{"compound": "NaTlSi2O4(OH)4", "space_group": "P1, No. 1", "method": "r2SCAN+rVV10", "total magnetic moment per atom [μB/atom]": 0.0}
{"compound": "RbBiF6", "space_group": "R-3", "method": "PBE", "calculated band gap [eV]": 2.9}
{"compound": "Li3PtTl", "space_group": "R3m, No. 160", "method": "r2SCAN", "ρ [g/cm^3]": 8.58, "signed distance to the hull of all other phases (positive above) [meV/atom]": 28, "cohesive energy of the solid [eV per atom]": 2.90, "N(EF) [per eV per atom]": 0.30}
{"compound": "Ag2BaHg2O4", "space_group": "P4/nbm, No. 125", "method": "r2SCAN", "atomic volume [Å3/atom]": 18, "measured": "volume = 18.11 Å³/atom (diffraction)"}
{"compound": "U3Ni3Sb4", "space_group": "I-43d", "method": "PBE", "maximum on-site magnetic moment [μ_B]": 1.90, "saturation magnetisation μ_0M_s [T]": 0.34, "absolute value of the spin polarization at EF [%]": 100, "energy advantage of parallel spin alignment over the best alternative arrangement [meV per magnetic atom]": 23}
{"compound": "Zr2O3S", "space_group": "P4/nmm, No. 129", "method": "PBE", "total magnetic moment per atom [μB/atom]": 0.0}
{"compound": "NaFe2AsN", "space_group": "Cmcm, No. 63", "method": "r2SCAN", "ρ [g/cm^3]": 5.10, "signed distance to the hull of all other phases (positive above) [meV/atom]": 71, "cohesive energy of the solid [eV per atom]": 3.84, "N(EF) [per eV per atom]": 0.26}
{"compound": "Li2AgF6", "space_group": "P42/mnm", "system": "compare: mixture", "method": "LDA against the same mixture", "ΔE_LDA vs. competing-phase mixture [meV/atom]": 2}